First-principles data

With r2SCAN+rVV10, we obtain for a neutral vacancy on the Mg sublattice in trigonal MgPb<sub>2</sub>SSe<sub>2</sub> [P3m1] (vs. pure elements, 24 atoms/cell) (remark: doubtful: it includes the strain energy of another functional's geometry) an E<sub>form</sub> of 3.91 eV.

Calculations on orthorhombic Nb<sub>5</sub>Sn [Cmmm] with r2SCAN+SOC (remark: doubtful: it includes the strain energy of another functional's geometry) yield an E<sub>f</sub> of -0.13 eV per atom.

With LDA, we obtain for the (100) orthorhombic Cu<sub>2</sub>La<sub>3</sub>Sn<sub>2</sub> surface [Immm] (film thickness 10.9 Å) (remark: doubtful: it includes the strain energy of another functional's geometry) a surface energy per unit area of 1.20 J m-2.

With r²SCAN, we obtain for P at the N position (site 1 of 2) in rhombohedral N<sub>4</sub>Sc<sub>5</sub> [R-3m] (x_P = 25%) a unit cell dimension a of 3.308 angstrom, a lattice parameter c of 41.15 angstrom, an average distance from the dopant site to its 6 nearest neighbors of 2.533 angstrom and an atomic volume change ΔΩ/Ω<sub>0</sub> of 11.70 %.

Calculations on orthorhombic copper indium telluride [Pmn2<sub>1</sub>] with PET-OMat-S+D3(BJ) (machine-learned potential) yield a G<sub>Hill</sub> of 14.83 GPa, a Hill-averaged Young's modulus of 40.24 GPa, a Poisson's ratio (Voigt–Reuss–Hill average) of 0.357, an isotropic aggregate V<sub>P</sub> of 3.323 km/s, a polycrystalline shear wave velocity of 1.567 km/s and a Θ<sub>D</sub> (elastic) of 169.3 K. As measured, CuInTe2 (I-42d) has a longitudinal speed of sound of 3.516 km/s (polycrystal, 295 K, ultrasonic pulse-echo), a transverse speed of sound of 1.85 km/s (at room temperature, by ultrasonic pulse-echo, on a polycrystal) and a Debye temperature of 195 K (calorimetric, specific heat). As measured, CuInTe2 (chalcopyrite, I-42d) has a Young's modulus of 64 GPa (ultrasound). As measured, CuInTe2 (I-42d) has a Poisson's ratio of 0.313.

With HSE06, we obtain for a neutral vacancy on the Sc sublattice (14-fold site) in hexagonal Ga<sub>2</sub>NiSc<sub>6</sub> [P-62m] (27-atom simulation cell) a DOS near E<sub>F</sub> (about ±0.4 eV) of 0.610 states/eV per atom, a spin polarization P close to the Fermi level of 27.02 % and a maximum local spin moment of 0.335 μ_B.

With HSE06, we obtain for Ge at the Sn position (site 1 of 3) in hexagonal LaSn<sub>6</sub>V<sub>6</sub> [P6/mmm] (1 of 18 replaced) a DOS near E<sub>F</sub> (about ±0.4 eV) of 0.385 states/eV per atom.

Calculations on hexagonal Pt<sub>2</sub>Sc<sub>3</sub>Sn<sub>3</sub> [P-62m] with PBEsol (remark: without LO-TO splitting) yield a maximum zone-center phonon frequency (no LO-TO splitting) of 239 cm-1.

With r2SCAN+SOC, we obtain for orthorhombic CoGe<sub>2</sub>Ni<sub>3</sub>Si<sub>2</sub> [Amm2] a DOS near E<sub>F</sub> (about ±0.4 eV) of 0.235 states/eV per atom.

With HSE06, we obtain for a neutral vacancy on the In sublattice in tetragonal Bi<sub>2</sub>InSr [P4/mmm] (vs. pure elements, 32 atoms/cell) (remark: doubtful: it includes the strain energy of another functional's geometry) an E<sub>form</sub> of 0.24 eV.

Calculations on the (100) monoclinic ordered CdS<sub>0.4</sub>Se<sub>0.6</sub> surface [C2] (film thickness 4.7 Å) with LDA yield an ionization potential of 5.93 eV.

With MACE-MPA-0 (machine-learned potential), we obtain for Mo substituting for Sn in NiAs-type SnCu [P63/mmc] (1 in 16) a ΔE<sub>sub</sub> of 2.54 eV.

Calculations on W substituting for Ta (next to 12 Co and 4 Ta) in TiTa3Co8 [P-4m2] (1 in 6) with PBEsol yield a DOS near E<sub>F</sub> (about ±0.4 eV) of 1.424 states/eV per atom, a spin polarization P close to the Fermi level of -10.65 %, a total spin magnetic moment of the cell of 4.915 μ_B and a maximum local spin moment of 0.377 μ_B.

Calculations on the (11-20) surface of LiBaP [P63/mmc] (6.7 Å film) with vdW-DF3-opt2 (remark: doubtful: it includes the strain energy of another functional's geometry) yield a surface energy per unit area of 0.93 J m-2.

Calculations on the (010) orthorhombic Co<sub>3</sub>FePd<sub>3</sub> surface [Imm2] (film thickness 5.3 Å) with PBEsol yield an average nearest-neighbor distance ⟨d<sub>NN</sub>⟩ of 2.494 angstrom, a z<sub>max</sub> − z<sub>min</sub> of the slab's atomic positions of 3.736 angstrom and a shortest nearest-neighbor distance of 2.375 angstrom.

Calculations on Ga at the Ta position in θ-tantalum mononitride [P-6m2] (1 of 18 replaced) with r²SCAN yield a DOS near E<sub>F</sub> (about ±0.4 eV) of 0.228 states/eV per atom.

With HSE06, we obtain for the (110) surface of Zr4CoGa [P4/mcc] (9.2 Å film) a calculated band gap of 0.00 eV.

With BEEF-vdW, we obtain for Li at the W position in 2H-tungsten diselenide [P6<sub>3</sub>/mmc] (1 of 18 replaced) (remark: doubtful: it includes the strain energy of another functional's geometry) a ΔE<sub>sub</sub> of 2.65 eV.

With HSE06, we obtain for Cd at the Ga position in tetragonal GaHf<sub>4</sub>Zn [P4/mcc] (1 of 4 replaced) a ΔE<sub>sub</sub> of 1.96 eV.

With r²SCAN, we obtain for Zn substituting for Ir in B2 IrAl [Pm-3m] (1 in 16) a unit cell dimension a of 2.996 angstrom, an average distance from the dopant site to its 8 nearest neighbors of 2.597 angstrom and an atomic volume change ΔΩ/Ω<sub>0</sub> of 0.263 %.

Calculations on YScO3 [Pmn21] with LAK (remark: doubtful: it includes the strain energy of another functional's geometry) yield an E<sub>f</sub> of -3.74 eV per atom.

With HSE06, we obtain for orthorhombic Co<sub>4</sub>Ni<sub>3</sub>Ru [Pmm2] a net magnetization of 1.38 μB/atom.

Calculations on the (101) tetragonal Ge<sub>2</sub>Ru<sub>3</sub>Ta surface [P4/mmm] (film thickness 11.4 Å) with HSE06 yield a DOS near E<sub>F</sub> (about ±0.2 eV) of 0.330 states/eV per atom.

With HSE06, we obtain for the (11-20) hexagonal CoFe<sub>2</sub> surface [P-6m2] (film thickness 3.6 Å) (remark: doubtful: the cells may differ in a second way, such as a distortion that only some of them made, so their differences needn't come from the stated change) a DOS near E<sub>F</sub> (about ±0.2 eV) of 0.313 states/eV per atom and a spin polarization P close to the Fermi level of -17.55 %.